Computed values

Fe7Ni2(0001) slab (P-3m1, no. 164), 7.3 Å thick
functional: PBEsol
net spin moment: 2.19 Bohr magnetons per atom

LaLu2AlO6 (Pmn21, no. 31)
functional: r2SCAN
E_form: -3.46 eV per atom

Ti3FeRh2(101) slab (P4/mmm, no. 123), 5.6 Å thick
functional: PBEsol
remark: doubtful
electronic density of states near the Fermi level (within about 0.2 eV): 0.710 states/eV per atom

hexagonal WSi2 (P6222, no. 180), Bi_Si, site fraction 1/18
functional: r2SCAN+rVV10
substitution energy: 5.21 eV

YbRu2Ge2 (I4/mmm), (100) surface, 10.5 Å film
functional: r2SCAN+SOC
remark: doubtful
work function φ: 4.35 eV

V6IrAl (Pm-3), Ru substituting for Ir, 1 in 4
functional: PBEsol
substitution energy: 0.90 eV

SnI2 (C2/m, no. 12), S_I (site 2 of 3), site fraction 1/18
functional: optB88-vdW
remark: doubtful
net μ_spin per cell: 0.087 μB
maximum site-projected spin moment: 0.013 μB

NiS2 (P21/c, no. 14), sheet, number of layers: 4
functional: r2SCAN+rVV10
VBM depth below vacuum: 4.98 eV

L10 NbIr, Y_Nb, site fraction 1/16
functional: PBEsol
electronic density of states near the Fermi level (within about 0.4 eV): 0.825 states/eV per atom

L12 Fe3Ga
functional: r2SCAN
electronic density of states near the Fermi level (within about 0.4 eV): 0.419 states/eV per atom
spin polarization near the Fermi level: -47.68 %
maximum site-projected spin moment: 2.511 μB
measured: Fe3Ga (Fm-3m): ordered moment = 2.5 μB (for Fe)

FrMnBr3(10-10) slab (P63/mmc, no. 194), 13.2 Å thick
functional: r2SCAN
remark: not the ground state
theoretical band gap: 2.41 eV

Au3Ag7 (C2/m)
functional: PBEsol
electronic density of states near the Fermi level (within about 0.2 eV): 0.273 states/eV per atom
G_VRH: 34.88 GPa
Hill Young's modulus EH: 96.34 GPa
Hill-averaged Poisson ratio: 0.381
longitudinal sound velocity vl (polycrystalline): 3.685 km s⁻¹
transverse elastic wave velocity in the polycrystal: 1.616 km s⁻¹

SrSnS2 (P21/m), (001) surface, 11.8 Å film
functional: vdW-DF2
remark: doubtful: it includes the strain energy of another functional's geometry
E_surf: 0.41 J/m2

TiW2Mo4Al (R-3m, no. 166), neutral W_Ti, 32-atom simulation cell, with respect to the elemental phases
functional: MACE-MPA-0 (machine-learned potential)
ΔEf: 0.30 eV

La5YAg4(110) slab (P4/mmm, no. 123), 10.6 Å thick
functional: r2SCAN
E_surf: 0.83 J/m2

ordered Hf0.6Zr0.4S0.2Se1.8 (P3m1, no. 156), neutral Zr_Hf (site 1 of 3), 45 atoms/cell
functional: r2SCAN+D3(BJ)
mean outward relaxation of the nearest neighbours around the defect: 0.020 Å
largest atomic shift in the host crystal: 0.028 Å

TiMnCo4 (F-43m, no. 216), Ru_Co, site fraction 1/16
functional: PBEsol
electronic density of states near the Fermi level (within about 0.4 eV): 1.198 states/eV per atom
spin polarization near the Fermi level: -34.71 %
net μ_spin per cell: 29.97 μB
maximum site-projected spin moment: 3.393 μB

Sr3NiAl3Ge2 (P31m, no. 157)
functional: r2SCAN+SOC
electronic density of states near the Fermi level (within about 0.4 eV): 0.422 states/eV per atom

clinopyroxene NaScGe2O6(001) slab, 10.7 Å thick
functional: HSE06
E_surf: 1.17 J/m2

Cr3CAs(110) slab (Cmcm, no. 63), 5.6 Å thick
functional: r2SCAN
remark: not the ground state; doubtful
work function φ: 4.02 eV

Ba2AgGa4Ge3 (P-4m2, no. 115), neutral V_Ga (site 1 of 3), 30 atoms/cell
functional: r2SCAN
mean outward relaxation of the nearest neighbours around the defect: 0.099 Å
largest atomic shift in the host crystal: 0.144 Å

Y3PtZn3Si2 (P-62m), (10-10) surface, 11.7 Å film
functional: LDA
electronic density of states near the Fermi level (within about 0.2 eV): 0.488 states/eV per atom

LiNbO3-type ZnGeO3, Re_Ge, site fraction 1/8
functional: PBEsol
substitution energy: 1.91 eV

NbCuTe2 (P21/m), (001) surface, 13.8 Å film
functional: MS-B86bl
remark: doubtful: it includes the strain energy of another functional's geometry
E_surf: 0.44 J/m2

AuCu4 (C2/m, no. 12), neutral V_Au, 30 atoms/cell
functional: r2SCAN
electronic density of states near the Fermi level (within about 0.4 eV): 0.283 states/eV per atom

TiNb2V (F-43m, no. 216)
functional: BEEF-vdW
electronic density of states near the Fermi level (within about 0.2 eV): 1.970 states/eV per atom
average Fermi velocity: 3.450 10⁵ m/s

RhAl3(0001) slab (P63/mmc, no. 194), 11.6 Å thick
functional: PBEsol
work function φ: 3.95 eV

Pt6Pd4Si5 (C2, no. 5)
functional: r2SCAN
lattice parameter along the a axis: 5.585 Å
b-axis lattice constant: 29.59 Å
cell length c: 3.948 Å

ordered Ba0.5Ca0.5AuBi (C2/m, no. 12)
functional: r2SCAN
lattice parameter along the a axis: 8.404 Å
b-axis lattice constant: 4.852 Å
cell length c: 8.758 Å
calculated density: 9.200 g/cm3
mean nearest-neighbour distance: 3.034 Å
average bond length from Bi to its 3 closest atoms: 2.822 Å

B5N3PAs (Imm2, no. 44), Se_P, site fraction 1/5
functional: HSE06
theoretical energy of the lowest unoccupied state relative to the highest occupied state: 0.000 eV

Y2Cr2CSi2(100) slab (C2/m, no. 12), 12.8 Å thick
functional: optPBE-vdW
remark: doubtful: it includes the strain energy of another functional's geometry
E_surf: 2.44 J/m2

LaAlGe (P63/mmc, no. 194)
functional: LDA
electronic density of states near the Fermi level (within about 0.4 eV): 0.441 states/eV per atom